Simulation summary

Q: What does PET-MAD-S 1.6 (machine-learned potential) give for TaRhP in Pnma?
A: The volume is 14.2 Å³ per atom.

Q: What does PET-OMat-S (machine-learned potential) give for iridium-site platinum (Pt_Ir) in rhombohedral GaIr3La2 in R-3m, No. 166 (substitution level 1/12)?
A: The substitution energy is -0.65 eV.

Task: estimate the GGA-PBEsol result for monoclinic B5NbZr5 in C2/m, No. 12.
Answer: volume 14.9 Å³ per atom

In the lab, HIOPb (Pnma) shows a volume of 21.56 Å³/atom (diffraction).
Task: estimate the rVV10 result for monoclinic HIOPb in C2/m, No. 12.
Answer: volume 22.2 Å³ per atom

Task: estimate the r2SCAN meta-GGA result for triclinic As8HgIn15P8 in P1, No. 1.
Answer: lattice constant a 8.454 Å, lattice constant b 8.482 Å and lattice constant c 12.78 Å

Q: What does GGA-PBEsol give for a marcasite-type nickel diselenide(100) slab in Pnnm, No. 58 (film 9.7 angstroms in thickness)?
A: The work function is 5.09 eV.

Q: What does GGA-PBEsol give for monoclinic F8SiSr2 in C2/m, No. 12?
A: The lowest optical phonon at the zone centre (negative if imaginary) is 78.79 cm⁻¹.

Task: estimate the HSE06 hybrid DFT result for a monoclinic Ca2LaO6Ta(010) slab in C2/m, No. 12 (film 8.8 angstroms in thickness) (remark: doubtful: the cells may differ in a second way, such as a distortion that only some of them made, so their differences needn't come from the stated change).
Answer: theoretical smallest direct gap 3.735 eV

Task: estimate the HSE06 hybrid DFT result for Ni2AgIn2 in P3m1.
Answer: density of states within about 0.2 eV of the Fermi level 0.420 states/eV per atom

Task: estimate the r2SCAN meta-GGA result for the (10-10) surface of SrAgIn in P-62m (6.7 Å film).
Answer: surface energy 0.71 J/m²

Q: What does r2SCAN meta-GGA give for a neutral tantalum vacancy (V_Ta) (next to 4 Ir, 4 Rh and 4 Ta) in tetragonal IrRh2Ta3 in P4/mmm, No. 123 (supercell size: 24 atoms)?
A: The density of states within about 0.4 eV of the Fermi level is 0.715 states/eV per atom.

Q: What does r2SCAN meta-GGA give for Ti11PbAl4O2 in P4mm (middle pair)?
A: The lattice constant a is 8.455 Å, the lattice constant c is 7.849 Å and the shortest distance between the two Pb atoms is 3.168 Å.

Task: estimate the vdW-DF2 result for Ir3Pt2Pd in P-1.
Answer: density of states within about 0.4 eV of the Fermi level 1.280 states/eV per atom

Q: What does HSE06 hybrid DFT give for zinc-site silver (Ag_Zn) in rhombohedral Ca3Mg7Zn2 in R-3m, No. 166 (substitution level 1/8) (remark: doubtful: it includes the strain energy of another functional's geometry)?
A: The substitution energy is -0.23 eV.

Q: What does SevenNet-l3i5 (machine-learned potential) give for rhombohedral AlCu3Ni in R3m, No. 160?
A: The formation energy is -0.04 eV per atom.

Task: estimate the GGA-PBEsol result for a neutral indium self-interstitial (In_i) in monoclinic Au4In2Sb in P21/m, No. 11 (28-atom cell, chemical potentials of the pure elements).
Answer: formation energy 0.96 eV

Q: What does mBEEF give for MgPb2Sn2S5 in R3m (remark: doubtful: it includes the strain energy of another functional's geometry)?
A: The formation energy is -0.62 eV per atom.

Q: What does SCAN+rVV10 give for a neutral H interstitial in NbMoCr2C2 in P4mm (24-atom cell, from the pure elements) (remark: doubtful: it includes the strain energy of another functional's geometry)?
A: The formation energy is 0.08 eV.

Task: estimate the MS1 result for a film, in (11-20) orientation, of Fe2LaSi (thickness ≈ 8 Å, indices referred to the ordered cell).
Answer: work function 3.48 eV

Q: What does r2SCAN meta-GGA give for a tetragonal Al2GaV5(100) slab in I4/mmm, No. 139 (film 7.3 angstroms in thickness)?
A: The work function is 4.51 eV.

Q: What does r2SCAN meta-GGA give for a neutral Ru interstitial in La2Ru2GeSi in P4mm (24-atom cell, from the pure elements)?
A: The formation energy is 1.11 eV.

Q: What does GGA-PBEsol give for tetragonal Cl4FeLi in I-4, No. 82?
A: The magnetic moment is 0.83 μB per atom.

Q: What does r²SCAN+rVV10 give for a cubic HfIr2Mn(110) slab in Fm-3m, No. 225 (film 6.7 angstroms in thickness)?
A: The surface energy is 2.54 J/m².

Task: estimate the r²SCAN+rVV10 result for an atomically thin sheet of monoclinic AsSe2 in C2/m, No. 12 (2L).
Answer: cleavage energy 0.34 J/m²

Task: estimate the vdW-DF result for Se substituting for Te in BaLaTe2 in R-3m (1 in 14) (remark: doubtful).
Answer: density of states within about 0.4 eV of the Fermi level 0.802 states/eV per atom

Q: What does r2SCAN meta-GGA give for rhombohedral CMgTi2 in R3m, No. 160?
A: The density of states within about 0.2 eV of the Fermi level is 0.637 states/eV per atom and the mean Fermi velocity is 3.064 10⁵ m/s.

Task: estimate the r2SCAN meta-GGA result for Li2Al2Se3S in C2.
Answer: electron effective mass 0.41 electron masses

Q: What does GGA-PBEsol give for molybdenum-site tungsten (W_Mo) in C15 Mo2Zr in Fd-3m, No. 227 (doped with 6.25% tungsten)?
A: The density of states within about 0.4 eV of the Fermi level is 0.617 states/eV per atom.

Q: What does GGA-PBEsol give for a tetragonal ordered In0.2Ga0.8P(100) slab in I-4m2, No. 119 (film 5.9 angstroms in thickness)?
A: The ionization energy is 5.19 eV.

Q: What does r2SCAN meta-GGA give for monoclinic GePb2Se2Te in C2/m, No. 12?
A: The energy of mixing from Pb2GeTe3 and Pb2GeSe3 in the Immm structure is 7.138 meV/atom.

Task: estimate the GGA-PBEsol result for a neutral H interstitial in Ca4Al3Si in Pmm2 (32-atom cell).
Answer: density of states within about 0.4 eV of the Fermi level 0.574 states/eV per atom

Q: What does HSE06 hybrid DFT give for a rhombohedral AuGaS2(11-20) slab in R-3m, No. 166 (film 7.2 angstroms in thickness)?
A: The ionization energy is 6.72 eV.